| formula | symmetry | system | functional | result | measured |
|---|---|---|---|---|---|
| CsGaS$_2$-mC16 | - | -0.5% uniaxial deformation along [010] | PBE | calculated lowest direct band-gap energy E$_{dir}$ 3.015 eV | - |
| TaMoSe$_3$S | P3m1 | - | optB86b-vdW | N(E$_F$) 0.523 states/eV per atom | - |
| orthorhombic RuB$_2$ | - | +2.4% isotropic strain within the (001) plane | r2SCAN | a 2.940 Å; unit cell dimension b 4.752 Å; length of lattice vector c 3.999 Å; ρ 7.293 g cm⁻³; mean nearest-neighbour (NN) spacing 1.978 Å; shortest Ru–neighbor distance in the first coordination shell 2.154 Å | RuB2 (Pmmn): a = 2.865, b = 4.645, c = 4.045 Å (diffraction, on the paper's own axes); unstrained RuB2 (Pmmn): density = 7.567 g/cm³ (X-ray) |
| Hf$_3$SiO$_8$ | Immm | -2.25% isotropic strain within the (100) plane | LDA | harmonic mean of the directional hole effective masses 1.647 m₀ | - |
| Li$_8$PbO$_6$ | R$\bar{3}$ | applied [1$\bar{1}$00]–[0001] shear of +2.25% | PBE+D3 | calculated E$_{gap}$ 2.69 eV | - |
| β-Sb2Te3 | C2/m | - | PBE+D3(BJ) | atomic volume 30.8 Å^3/atom | Sb2Te3 (R-3m): volume = 31.97 Å³/atom (302 K, diffraction) |
| double perovskite Ba$_2$ScNbO$_6$ | - | -1.6% isotropic strain within the (001) plane | PBEsol | static k value 50.9 | unstrained Ba2ScNbO6 (phase not stated): static permittivity = 35.7 (ceramic, microwave) |
| BN | P$\bar{6}$m2 | +3% isotropic strain within the (0001) plane | optB88-vdW | lowest q = 0 optical phonon frequency ν$_{opt}$ (minus sign if imaginary) 62.63 cm-1 | - |
| Ga4AlP5 | Imm2 | -1.5% biaxial strain in the (010) plane | HSE06@PBE | calculated lowest direct band-gap energy E$_{dir}$ 2.190 eV | - |
| Al$_2$AgCuCl$_8$ | P$\bar{4}$ | - | PBE | atomic volume 29.1 Å^3/atom | - |
| ScRh$_6$C$_2$Se$_2$ | Pm | +1% isotropic strain within the (010) plane | PBEsol | distance from scandium to the furthest atom in its first coordination sphere 2.534 Å; lattice strain Δd/d$_0$ of the (010) planes -1.335 % | - |
| Mg$_2$NiAs$_2$O$_8$ | P2$_1$/c | - | PBE+U | enthalpy of formation -2.15 eV atom⁻¹ | - |